{"formula": "KLaZr2O6", "sg": "Pmm2", "case": "at 6 GPa", "xc": "PBEsol", "longest K–neighbour distance in the first coordination sphere [angstrom]": 3.506, "ΔV/V_0 [%]": -3.785}
{"formula": "K2Te", "sg": "Fm-3m", "case": "+1.8% shear strain between [001] and [110]", "xc": "PBE", "ΔE vs. the undeformed cell [meV per atom]": 0.306, "shear stress component [GPa]": 0.116}
{"formula": "Pd5AuSn2", "sg": "Amm2", "xc": "PBEsol", "formation enthalpy [eV atom⁻¹]": -0.45}
{"formula": "Ga3BP3Sb", "sg": "Pmm2", "xc": "r2SCAN", "remark": "doubtful", "electronic DOS in a window of about ±0.2 eV centered on the Fermi energy [states/eV per atom]": 0.026}
{"formula": "RhCo", "sg": "P-6m2", "case": "+3% biaxial strain in the (0001) plane, other dimensions held", "xc": "PET-OMat-S (machine-learned potential)", "ΔE vs. the undeformed cell [meV per atom]": 27.19, "⟨σ_∥⟩ (tension positive) [GPa]": 10.97}
{"formula": "Sc3YIn2Ga3N9", "sg": "P31m", "case": "-3% uniaxial strain along [1-100], other dimensions held", "xc": "PBEsol", "average electron effective mass [m_0]": 0.53}
{"formula": "PtPd2NiSi4", "sg": "Pm", "case": "-1.5% biaxial strain in the (001) plane", "xc": "PBEsol", "lattice constant a [angstrom]": 5.362, "lattice constant b [angstrom]": 3.413, "unit cell dimension c [angstrom]": 6.016, "ρ [g/cm^3]": 8.734, "mean distance to the closest neighbouring atom [angstrom]": 2.365, "minimum first-shell coordination distance d_min of Ni [angstrom]": 2.337}
{"formula": "ordered PbTi0.5Hf0.5O3", "sg": "Pmm2", "case": "-3% biaxial strain in the (001) plane", "xc": "LDA", "calculated direct gap E_g,dir [eV]": 2.189}
{"formula": "NiCo2Si6", "sg": "P-3m1", "xc": "MACE-MPA-0 (machine-learned potential)", "V/N [Å³/atom]": 13.1}
{"formula": "ordered Sr0.5Ca0.5TiO3", "sg": "P4/mmm", "xc": "PBE", "lattice constant a [angstrom]": 5.536, "unit cell dimension c [angstrom]": 3.912, "ρ [g/cm^3]": 4.425, "mean distance to the closest neighbouring atom [angstrom]": 2.118}
{"formula": "ordered NiSi0.75Ge0.25", "sg": "Pm", "case": "+2% uniaxial strain along [100]", "xc": "LAK", "calculated E_g [eV]": 0.00}
{"formula": "Y2PdO4", "sg": "I4/mmm", "xc": "MACE-MPA-0 (machine-learned potential)", "single-crystal elastic constant C44 [GPa]": 15.93}
{"formula": "SnGe3Se4", "sg": "Pm", "xc": "LDA", "calculated direct gap E_g,dir [eV]": 0.760}
{"formula": "ordered PbTe0.5S0.5", "sg": "R-3m", "xc": "r2SCAN", "formation enthalpy [eV atom⁻¹]": -0.57}
{"formula": "AuCuNiSn", "sg": "Pmn21", "xc": "rev-vdW-DF2", "electronic DOS in a window of about ±0.2 eV centered on the Fermi energy [states/eV per atom]": 0.443}
{"formula": "Nb2MnSi6", "sg": "C222", "case": "+1% biaxial strain in the (001) plane", "xc": "LDA", "electronic DOS in a window of about ±0.2 eV centered on the Fermi energy [states/eV per atom]": 0.356, "spin polarization near E_F [%]": -23.74, "largest on-site spin moment [Bohr magnetons]": 0.746}
{"formula": "CoFe2", "sg": "Fmmm", "case": "-2% biaxial strain in the (001) plane", "xc": "MACE-MPA-0 (machine-learned potential)", "ΔE vs. the undeformed cell [meV per atom]": 12.21, "⟨σ_∥⟩ (tension positive) [GPa]": -8.620}
{"formula": "TaWS4", "sg": "P-3m1", "xc": "LDA", "remark": "doubtful", "electronic DOS in a window of about ±0.4 eV centered on the Fermi energy [states/eV per atom]": 0.323}
{"formula": "AgCrS2 (silver chromium disulfide)", "sg": "P-3m1", "xc": "LDA+U", "largest on-site spin moment [Bohr magnetons]": 2.964, "experiment": "AgCrS2 (R3m): ordered moment = 2.66 μB (for Cr, 1.5 K, neutron powder diffraction)"}
{"formula": "AlN (aluminium nitride)", "sg": "P63/mmc", "case": "started as NiAs type", "xc": "TPSS", "Hill-averaged shear modulus G_H [GPa]": 182.0, "Hill Young's modulus E_H [GPa]": 438.3, "energy difference ΔE with respect to the zincblende phase [meV per atom]": 275.0, "Hill-averaged Poisson ratio": 0.204, "isotropic aggregate V_P [km/s]": 11.09, "experiment": "AlN (P63mc): shear modulus = 130 GPa (polycrystal, ultrasonic), Poisson's ratio = 0.25 (ceramic, 298 K), longitudinal speed of sound = 11 km/s; AlN (phase not stated): Young's modulus = 310 GPa (ceramic, liquid-phase sintered)"}
{"formula": "BP (boron monophosphide)", "sg": "P-6m2", "case": "+2% biaxial strain in the (0001) plane, other dimensions held", "xc": "HSE06@PBE", "calculated direct gap E_g,dir [eV]": 1.321, "experiment": "BP (F-43m): smallest direct gap = 4.25 eV (film, photo- and electroreflectance)"}
{"formula": "Ag2MgHgAs2S6", "sg": "P1", "case": "+1.5% uniaxial strain along [100], other dimensions held", "xc": "r2SCAN", "mean distance to the closest neighbouring atom [angstrom]": 2.354, "minimum first-shell coordination distance d_min of S [angstrom]": 2.239, "longest S–neighbour distance in the first coordination sphere [angstrom]": 2.912}
{"formula": "LaBi2", "sg": "Cmmm", "xc": "MACE-MPA-0 (machine-learned potential)", "lowest Γ-point phonon frequency excluding acoustic modes (imaginary reported as negative) [cm-1]": 29.59}
{"formula": "CrS2", "sg": "Fd-3m", "case": "started as R-3m", "xc": "rev-vdW-DF2", "net spin moment [μ_B/atom]": 0.67}